DFT results

Crystal	Space group	Case	experiment	Theory	Remark	Average volume per atom [Å^3/atom]
beta-Si3N4	-	at p = 10 GPa	Si3N4 (P63/m) at ambient pressure: volume 10.39 Å³/atom (200 K, diffraction)	GFN1-xTB (tight binding)	-	11
SiC	P-6m2, #187	-	SiC (R3m): volume 10.33 Å³/atom (diffraction)	GFN1-xTB (tight binding)	-	10
Sc2GaN3	P-3m1, #164	-0.75% equibiaxial strain in (0001)	-	MACE-MPA-0 (machine-learned potential)	-	11
B4N3P	Imm2, #44	-	-	GFN1-xTB (tight binding)	-	10
InGaAlSb3	P3m1, #156	-	-	PW91	-	33
Co6PdNi	Pm, #6	-4.5% equibiaxial strain in (001)	-	PBEsol	-	10
wurtzite GaN	-	-	volume 11.52 Å³/atom (diffraction)	PET-OMAD-S+D3(BJ) (machine-learned potential)	-	11
Al5N2P2As	I-4m2, #119	-	-	MACE-MPA-0 (machine-learned potential)	doubtful: it relaxed to a cell whose proportions differ from the given one's by over 8%	16
fct PtCo	-	-	volume 13.34 Å³/atom (diffraction)	PBEsol	not the ground state	13
Ba2Zr2Ti3O12	R-3, #148	[11-20] axis strained uniaxially by +1.5%	-	rigid-ion Morse (force field)	-	13
AgBiO2	C2/m, #12	[001] axis strained uniaxially by +1.2%	-	PBEsol	-	18
ordered Hf0.8Zr0.2N	R-3m, #166	at p = 9 GPa	-	rev-vdW-DF2	-	11